Simulation summary

We ran PBE on ordered Sc₀.₂₅In₀.₇₅N (No. 8) (+0.8% biaxial strain parallel to (001)) (remark: doubtful) and found that its reciprocal of the direction-averaged inverse hole effective mass is 0.367 m₀. When a sheet of WPI (+1.5% biaxial strain in its plane) is calculated with MACE-MPA-0 (machine-learned potential), the strain-induced change in total energy is 5.660 meV/atom and the average in-plane stress σ2D (+ tensile, − compressive) is 1.632 N/m. When Nb2Mo2Se5S (Pm) (+2.4% biaxial strain in the (001) plane, other dimensions held) is calculated with GFN1-xTB (tight binding), the density of electronic states g(E) within roughly 0.2 eV on either side of the Fermi level is 0.525 states/eV per atom, the strain-induced change in total energy is 9.544 meV/atom and the average of the two in-plane principal stresses (tension taken as positive) is 2.993 GPa. When cubic perovskite NaSbO₃ is calculated with r2SCAN, the enthalpy of formation is -1.7 eV/atom. We ran rev-vdW-DF2 on GeBi2Sb2Te7 (P3m1) (+2% biaxial strain in the (0001) plane) and found that its a is 4.434 Å, its length of lattice vector c is 23.30 Å, its mass density is 6.811 g cm⁻³, its mean nearest-neighbour (NN) spacing is 3.076 Å, its shortest Sb–neighbor distance in the first coordination shell is 3.053 Å and its maximum distance from Sb to its first-shell neighbors is 3.219 Å. We ran PBEsol on B1 InN (at 12 GPa) and found that its a is 4.552 Å, its mass density is 9.070 g cm⁻³, its mean nearest-neighbour (NN) spacing is 2.276 Å, its shortest N–neighbor distance in the first coordination shell is 2.276 Å, its maximum distance from N to its first-shell neighbors is 2.276 Å and its ΔV/V0 is -5.611 %. Measurements on InN (hexagonal, P63mc) at ambient pressure find a density of 6.89 g/cm³. When ScAlN2 (C2/m) is calculated with PBE, the enthalpy of formation is -1.5 eV/atom. When K₂SeOF₄ (No. 63) is calculated with r2SCAN, the reciprocal of the direction-averaged inverse hole effective mass is 6.440 m₀. We ran LDA on ordered AlP₀.₈₇₅As₀.₁₂₅ (No. 160) and found that its computed minimum direct band gap is 2.159 eV. When LiRh (No. 187) (-3% biaxial strain parallel to (0001)) is calculated with PBEsol+SOC, the density of electronic states g(E) within roughly 0.2 eV on either side of the Fermi level is 0.678 states/eV per atom and the Fermi velocity averaged over the Fermi surface is 4.597 10⁵ m/s. When Sr₂BiNbO₆ (No. 25) (at 4 GPa) is calculated with SevenNet-0 (machine-learned potential), the mean atomic volume is 16 Å³ per atom. We ran PBE on TiNbGe₂ (No. 65) and found that its enthalpy of formation is -0.3 eV/atom. When TiMoN₂ (No. 187) (-3% biaxial strain in (101̄0), no Poisson relaxation) is calculated with PET-OMat-S (machine-learned potential), the strain-induced change in total energy is 46.36 meV/atom and the average of the two in-plane principal stresses (tension taken as positive) is -26.95 GPa. When AlBN₂ (No. 115) (+3.6% shear deformation between [100] and [001]) is calculated with LDA (remark: without LO-TO splitting), the highest phonon wavenumber at q = 0 (without LO–TO splitting) is 965 cm⁻¹. When ordered In₀.₄Ga₀.₄Al₀.₂P (No. 8) (-2% biaxial strain parallel to (010)) is calculated with GFN1-xTB (tight binding), the strain-induced change in total energy is 8.027 meV/atom and the average of the two in-plane principal stresses (tension taken as positive) is -2.769 GPa. We ran PBEsol on CaHgOS (P63mc) (-1.6% biaxial strain in the (0001) plane) and found that its lowest zone-center optical phonon frequency (negative if imaginary) is 17.26 cm⁻¹. We ran r2SCAN on ordered In₀.₇₅Ga₀.₂₅As₀.₅Sb₀.₅ (No. 8) (+2.4% biaxial strain parallel to (010)) and found that its mean atomic volume is 31 Å³ per atom. We ran r2SCAN on Zr₃CN (No. 148) (ε_[0001] = -0.8%, uniaxial) and found that its mean ε_trans is 0.192 %. When vacancy-ordered double perovskite Cs₂TiCl₆ (at 2 GPa) is calculated with PET-OMat-S (machine-learned potential), the mean atomic volume is 28 Å³ per atom. Measurements on Cs2TiCl6 (Fm-3m) at ambient pressure find a volume of 29.64 Å³/atom (diffraction). When ordered Ta₀.₅Nb₀.₅ (No. 221) is calculated with PBE, the c44 is 47.51 GPa, the Poisson's ratio (Voigt–Reuss–Hill average) is 0.374, the polycrystalline longitudinal sound velocity is 4.471 km/s, the S-wave velocity of the polycrystalline material is 2.009 km/s and the elastic-constant Debye temperature TD is 256.5 K. Measurements on Ta0.5Nb0.5 (alloy, Im-3m) find a Debye temperature of 239 K (calorimetric, T³ term of normal-state heat capacity). We ran PBE on MnGa₄ (No. 229) (-1.2% biaxial strain parallel to (001)) and found that its max. atomic spin moment ms is 1.331 Bohr magnetons. In experiments on unstrained MnGa4 (cubic PtHg4 type, Im-3m), the ordered moment is 0.8 μB (for Mn, 1.5 K, neutron powder diffraction). We ran PBEsol on ZrSi3O8 (P-4m2) and found that its enthalpy of formation is -2.9 eV/atom. We ran PBE on Li₃Ag₃Sn₂ (No. 25) (-2% biaxial strain parallel to (001)) and found that its density of electronic states g(E) within roughly 0.2 eV on either side of the Fermi level is 0.275 states/eV per atom, its strain-induced change in total energy is 3.947 meV/atom and its average of the two in-plane principal stresses (tension taken as positive) is -1.766 GPa. We ran PBEsol on MgAl₂HfO₆ (No. 123) (remark: doubtful: it includes the strain energy of another functional's geometry) and found that its enthalpy of formation is -2.8 eV/atom.